Computed values

CdAl2O4 (space group Pnma) by optB86b-vdW → theoretical band-gap energy 2.80 eV
tetradymite (Te2Bi2S) (space group R-3m) by r2SCAN+D3(BJ) → theoretical band-gap energy 0.61 eV [measured: band gap 0.22 eV (polycrystal, from the Seebeck coefficient against temperature)]
Ag2CdVTe4 (space group I-42m), -1.5% uniaxial strain along [001], other dimensions held by HSE06 → theoretical band-gap energy 0.00 eV
SnSe₂ (tin(IV) selenide) (space group I4̄2d), -1.5% [110] uniaxial strain by DD-RSH-CAM → theoretical band-gap energy 2.69 eV [measured: unstrained SnSe2 (trigonal, P-3m1): band gap 0.97 eV (indirect)]
ordered Mg₀.₇₅Cd₀.₂₅O (space group Imm2) by optPBE-vdW → theoretical band-gap energy 1.87 eV
HgCd₂ZnS₃Se (space group Pm) by HSE06 → theoretical band-gap energy 1.41 eV
LuZrPSe (space group R3m) by HSE06 → theoretical band-gap energy 0.00 eV
GaAl2N3 (space group Immm), -1.6% uniaxial strain along [010] by PBEsol → theoretical band-gap energy 2.73 eV [measured: GaAl2N3 (alloy, P63mc): band gap 4.87 eV (film, optical transmittance and reflectance)]
Al₂InNP₂ (space group I4̄m2), [100]–[001] shear strain: +2.25% by HSE06 → theoretical band-gap energy 1.06 eV
magnesium bismuth oxide MgBi₄O₈ (space group P1̄), under biaxial strain of +2% in the (001) plane by evGW0@r2SCAN → theoretical band-gap energy 2.20 eV
NiO (nickel monoxide) (space group P4₂/mmc) by PBEsol+DMFT → theoretical band-gap energy 1.29 eV [measured: NiO (rocksalt, Fm-3m): band gap 3.8 eV (reflectance)]
SnGe₃S₂Se₂ (space group R3m), under biaxial strain of -0.5% in the (0001) plane by r2SCAN (remark: doubtful: it relaxed to a cell whose proportions differ from the given one's by over 8%) → theoretical band-gap energy 0.18 eV
magnesium lead tin selenide MgPb₃Sn₂Se₆ (space group P3m1), [112̄0]–[11̄00] shear strain: +5.4% by optB86b-vdW → theoretical band-gap energy 0.00 eV
Pb₂Sn₂SeTe₃ (space group R3m) by HSE12+SOC (remark: doubtful: the gap is so narrow that the bands may be crossed or inverted) → theoretical band-gap energy 0.13 eV
lithium scandium tantalum oxide LiSc₂TaO₆ (space group R3), under biaxial strain of +2.25% in the (0001) plane by GW (G₀W₀@PBEsol) → theoretical band-gap energy 6.15 eV
calcium copper silicide CaCu₂Si (space group R3̄m) by optB86b-vdW → theoretical band-gap energy 0.00 eV
magnesium tantalum oxide Mg₂Ta₂O₇ (space group Fd3̄m) by HISS+SOC → theoretical band-gap energy 5.28 eV
PbSnSeTe (space group P21/m) by HSE06 → theoretical band-gap energy 0.52 eV
chalcopyrite copper indium sulfide (space group I4̄2d) by HSE06 → theoretical band-gap energy 1.21 eV [measured: band gap 1.5 eV (optical absorption and thermoreflectance)]
Ga₂Mg₂S₃Te₂ (space group P3̄m1) by HLE17 → theoretical band-gap energy 1.93 eV
zirconium cobalt phosphide ZrCo₂P₂ (space group P3̄m1), at 1.5 gigapascals by PBEsol → theoretical band-gap energy 0.00 eV
NaHSeO4 (space group I-4) by DD-r2SCANH → theoretical band-gap energy 6.90 eV
KAlMo₂O₈ (potassium aluminum molybdate) (space group P3̄m1) by LC-ωPBE → theoretical band-gap energy 11.32 eV
yttrium gallium aluminum nitride Y₂Ga₂AlN₅ (space group R3̄m), fixed Y₂Sc₂AlN₅ cell by PBEsol → theoretical band-gap energy 0.94 eV